compound	space group	system	method	remark	result	experiment
Al3PAs2	I-4m2, no. 119	neutral interstitial H atom, relative to the pure elements, supercell of 30 atoms	AM05	doubtful: it includes the strain energy of another functional's geometry	ΔEf 1.9 eV	-
barium bismuth sulfide Ba4Bi2S	C2/m, no. 12	(110) slab, film thickness 8.9 Å	WC	-	electron affinity 2.1 eV	-
palladium platinum silicide PdPt3Si4	Pm, no. 6	-	GGA-PBEsol	-	formation energy from the elements -0.7 eV per atom	-
strontium sulfide SrS3	P-42_1m, no. 113	(100) slab, film thickness 13.3 Å	mBEEF	-	electron affinity 3.8 eV	-
In5NAs3Sb	R3m, no. 160	Te dopant on a Sb site, 1 in every 4 substituted	GGA-PBEsol	-	density of states within about 0.4 eV of the Fermi energy 0.102 states/eV per atom	-
CuAl2-type NiTa2	-	Bi dopant on a Ta site, 1 in every 16 substituted	BEEF-vdW	doubtful: it includes the strain energy of another functional's geometry	energy of substitution 1.7 eV	-
CoNi2Cu2Al5 intermetallic	P4mm, no. 99	Zn dopant on a Cu site (next to 8 Al, 5 Cu and 1 Ni), 1 in every 8 substituted	GGA-PBEsol	doubtful	net magnetic moment of the simulation cell (spin only) 1.691 Bohr magnetons	-
VHfS2Se2	Cm, no. 8	-	r²SCAN+D3(BJ)	-	lattice parameter a 13.44 Å; cell parameter along the b axis 3.522 Å; c-axis lattice parameter 6.100 Å	-
AlGa7Se7S	P3m1, no. 156	neutral antisite Ga on the Se sublattice (site 6 of 7), 48-atom supercell	rVV10	doubtful: the moment doesn't fit the electron count, so bands are partly filled on this k-mesh	net magnetic moment of the simulation cell (spin only) 0.625 Bohr magnetons; largest atomic spin magnetic moment 0.085 Bohr magnetons	-
WSi2C3	Imm2	(010) surface, 9.6 Å film	r²SCAN+SOC	-	work function φ 5.4 eV	-
Ga5AlN6	Pm	neutral O interstitial, 24-atom cell, from the pure elements	HSE06 hybrid DFT	doubtful: it includes the strain energy of another functional's geometry	ΔEf 1.6 eV	-
Rh5Pd intermetallic	P4/mmm, no. 123	(110) slab, film thickness 3.8 Å	GGA-PBEsol	-	density of states within about 0.2 eV of the Fermi energy 2.275 states/eV per atom	-
hafnium zirconium niobium silicide HfZrNb2Si2	I4mm, no. 107	Al dopant on a Si site (next to 4 Hf, 4 Nb and 1 Zr), 1 in every 10 substituted	r2SCAN meta-GGA	-	lattice parameter a 3.824 Å; c-axis lattice parameter 14.79 Å; mean distance between the dopant and its 9 nearest neighbours 2.807 Å; relative variation of the volume per atom 0.579 %	-
SrTa4O11	P6322	P substituting for O (site 2 of 3), 1 in 22	optB86b-vdW	doubtful: it includes the strain energy of another functional's geometry	energy of substitution 6.9 eV	-
lanthanum nickel titanium oxide La2NiTiO6	R-3, no. 148	neutral interstitial Li atom, relative to the pure elements, supercell of 30 atoms	HSE06 hybrid DFT	not the ground state; doubtful: it includes the strain energy of another functional's geometry	ΔEf 2.4 eV	-
Ga3PAs2	C2/m	-	HSE06 hybrid DFT	-	calculated electronic band gap 0.0 eV	-
InGa3Al3N7	R3m	neutral Ga vacancy (site 2 of 3), 42-atom cell	GGA-PBEsol	-	net magnetic moment of the simulation cell (spin only) 3 Bohr magnetons; largest atomic spin magnetic moment 0.571 Bohr magnetons	-
Y2ScInN4	Pmm2	neutral Y vacancy (site 2 of 2), 32-atom cell	r2SCAN meta-GGA	-	mean radial displacement of the defect's first coordination shell (positive outward) 0.141 Å; maximum atomic displacement in the host lattice 0.170 Å	-
rhenium telluride ReTe2	Pa-3, no. 205	-	rVV10	doubtful: it includes the strain energy of another functional's geometry	formation energy from the elements 0.3 eV per atom	-
Ga3Se2S	P3m1, no. 156	Bi dopant on a S site (site 2 of 2), 1 in every 6 substituted	HSE06+D3(BJ)	doubtful	net magnetic moment of the simulation cell (spin only) 1 Bohr magnetons	-
Ag6Cu intermetallic	R-3, no. 148	-	DFT-LDA	doubtful: it includes the strain energy of another functional's geometry	formation energy from the elements 0.1 eV per atom	-
Ni3CuAl2 intermetallic	Cmmm, no. 65	(100) slab, film thickness 5.2 Å	HSE12s	-	calculated electronic band gap 0.0 eV	-
yttrium zirconium indium carbide Y2ZrInC	P4/mmm, no. 123	-	MVS	-	density of states within about 0.4 eV of the Fermi energy 0.401 states/eV per atom	-
KMnF3	-	(100) film, about 9 Å thick, with H for the outermost F	GGA-PBEsol	-	thickness d from the bottommost to the topmost atom 7.982 Å; substituent–host NN distance in the slab 1.719 Å	-
calcium lanthanum zirconium oxide CaLa2ZrO6	R-3, no. 148	-	HSE06 hybrid DFT	-	calculated min. direct gap 5.941 eV	-
zirconium tantalum tin selenide Zr2TaSnSe8	Pm, no. 6	free-standing 2D crystal, 2L	HISS	-	density of states within about 0.2 eV of the Fermi energy 0.210 states/eV per atom	-
barium rhodium fluoride BaRhF6	R-3m, no. 166	S dopant on a F site, 1 in every 18 substituted	r2SCAN meta-GGA	doubtful: the cells may differ in a second way, such as a distortion that only some of them made, so their differences needn't come from the stated change	density of states within about 0.4 eV of the Fermi energy 0.296 states/eV per atom; electron spin polarization in an energy window around EF -38.00 %	-
BaSrAl4 intermetallic	F-43m, no. 216	neutral Al-site vacancy, relative to the pure elements, supercell of 24 atoms	vdW-DF2	-	ΔEf 0.7 eV	-
orthorhombic perovskite TiMgO3	Pnma, no. 62	-	MACE-MPA-0 (machine-learned potential)	-	formation energy from the elements -3.0 eV per atom	TiMgO3 (geikielite, rhombohedral, R-3): formation enthalpy = -1573 kJ/mol (298 K)
FeNaGe2O6	C2/c, no. 15	-	r²SCAN+rVV10	not the ground state	largest atomic spin magnetic moment 4.047 Bohr magnetons	ordered moment = 4.09 μB (single crystal, for Fe, single-crystal neutron diffraction)
calcium ruthenium rhodium carbide CaRuRhC2	I-4m2, no. 119	-	GGA-PBEsol	-	single-crystal elastic constant C33 142.3 GPa; single-crystal elastic constant C44 13.81 GPa; polycrystalline Poisson's ratio ν (Hill average) 0.313	-
Hg8MgCdSe8Te2	C2	-	SOGGA11	-	mean atomic volume 33 A^3/atom	-